First-principles data

| Formula | Space group | System | measured | Method | Computed Eg [eV] |
|---|---|---|---|---|---|
| intermetallic NiSn2 | I4/mcm | - | - | DFT-HSE06 | 0.00 |
| Sr2BiNbO6 | C2/m | - | - | r2SCAN+rVV10 | 2.18 |
| intermetallic LaInAlSn | Pmmm | - | - | DFT-r2SCAN | 0.00 |
| HfPbS3Te | P3m1 | - | - | rVV10 | 0.00 |
| MgBeSi2As4 | I-4 | - | - | DFT-HSE06 | 1.82 |
| MgI2 (magnesium iodide) | P63mc | - | - | r2SCAN+D3(BJ) | 3.99 |
| ordered PbSe0.5Te0.5 | R-3m | under biaxial strain of +3% in the (0001) plane | unstrained PbSe0.5Te0.5 (alloy, Fm-3m): band gap = 0.3 eV (300 K, optical gap) | HISS+SOC | 0.00 |
| Ca3SbBr3 | Pm-3m | - | - | GW (G0W0@HSE06) | 3.65 |
| Ag4S3O3 | P1 | under biaxial strain of -1% in the (100) plane | - | DFT-HSE06 | 0.94 |
| ordered Ge0.25Si0.75 | Pmmn | - | - | TASK | 1.00 |
| AgGaSiSe4 | I-4 | - | AgGaSiSe4 (orthorhombic): band gap = 2.63 eV | DFT-HSE06 | 2.74 |
| GaSbO4 | C2221 | cell parameters taken from GaAsO4 | - | r2SCAN-L | 2.21 |
| W4S5Se3 | P3m1 | at 0.5 GPa | - | HSE06+D3(BJ) | 1.08 |
| LaPdMnGe2 (lanthanum palladium manganese germanide) | I-4m2 | - | - | DFT-r2SCAN | 0.00 |
| chalcopyrite ZnSiAs2 | I-42d | - | band gap = 1.7 eV (chalcopyrite, 300 K, direct) | DFT (LDA) | 1.09 |
| Pb2HfTiO6 | Imm2 | at 4 GPa | - | MS0 | 1.76 |